compound; symmetry; functional; remark; volume [Å³/atom]; measured
InSbTe3; P2/m; rev-vdW-DF2; -; 31.8; -
O1 Sc2; I4_1/amd, tetragonal; MACE-MPA-0 (machine-learned potential); -; 15.8; -
Cl1 I2 Li3; Imm2, orthorhombic; PET-OMat-S (machine-learned potential); -; 28.7; -
Al2 As1 Ga3 In1 N3 P2; P1, triclinic; DFT (r2SCAN); -; 16.4; -
Pb2CdS3; Immm; DFT (PBEsol); -; 23.6; -
Ag3 Cu1 Hf4 Mg4 Zn4; P-43m, cubic; PET-OMat-S (machine-learned potential); -; 17.9; -
B2 Cr1 Mo1; Amm2, orthorhombic; DFT (r2SCAN); -; 9.3; -
Cu2B2S2TeSe; C2; HSE03+SOC; -; 16.6; -
Ga2 In1 P2 Sb1; Imm2, orthorhombic; DFT (r2SCAN); -; 24.7; -
ordered Mg0.5Zn0.5Sc; P4/mmm, tetragonal; PET-OMAD-S (machine-learned potential); -; 20.3; -
Cl6 Hg1 In1 Tl1; P312, trigonal; DFT (r2SCAN); -; 30.8; -
Ge1 Pb4 Te5; I4, tetragonal; DFT (PBEsol); -; 32.1; -
O2 Si1; P6_222, hexagonal; rigid-ion Morse (force field); -; 13.8; volume = 13.23 Å³/atom (diffraction)
P4 Pd1 Sr3; Immm, orthorhombic; SevenNet-0 (machine-learned potential); -; 24.9; -
Ag1 As1 Ga2 Se2; I-4m2, tetragonal; MACE-MPA-0 (machine-learned potential); -; 25.3; -
Se5 Te1 Zr6; P-62m, hexagonal; HISS+SOC; -; 20.2; -
wurtzite-stannite MgCu2SiS4; -; MACE-MPA-0 (machine-learned potential); -; 19.1; volume = 18.83 Å³/atom (293 K, diffraction)
As2 Ba1 Na4; R-3m, rhombohedral; PET-OMAD-S+D3(BJ) (machine-learned potential); -; 24.8; -
Ca1 P1 Pt3; I4mm, tetragonal; PET-OMat-S (machine-learned potential); -; 17.8; -
HfSnSSe3; Pm; r2SCAN+D3(BJ); -; 25.4; -
Al9 Ir3 Mo4 Pt3 W5; P1, triclinic; hybrid DFT (HSE06); -; 15.1; -
Al1 Ca4 Ga1 Ir2 Rh2; C2, monoclinic; r2SCAN+D3(BJ)-ATM; -; 20.1; -
Re3CdGe2; P6/mmm; DFT (PBEsol); -; 17.7; -
Ba1 Ca2 Sn1; Cmcm, orthorhombic; DFT (PBEsol); -; 38.2; -
Ag1 Al4 Co4 Cu3 Ni4; Immm, orthorhombic; DFT (PBEsol); -; 11.5; -
Cd1 Na2 Se4 Si1; I-4, tetragonal; DFT (PBEsol); -; 27.4; -
Co1 Pt4 Zn3; Fmmm, orthorhombic; DFT (r2SCAN); -; 14.0; -
Sc6Zn2Cd3Si; Amm2; hybrid DFT (HSE06); -; 20.2; -
Ag1 Cu2 Pt1; P4/mmm, tetragonal; DFT (r2SCAN); -; 13.9; -
Rh4CuNi3Al4; Amm2; N12; doubtful: it relaxed to a cell whose proportions differ from the given one's by over 8%; 14.3; -
Cu1 Sc1 Sr1 Te3; P2_1/m, monoclinic; DFT (r2SCAN); -; 29.1; -
Au2 Pt1; P-3m1, trigonal; PET-OMAD-S (machine-learned potential); -; 16.2; -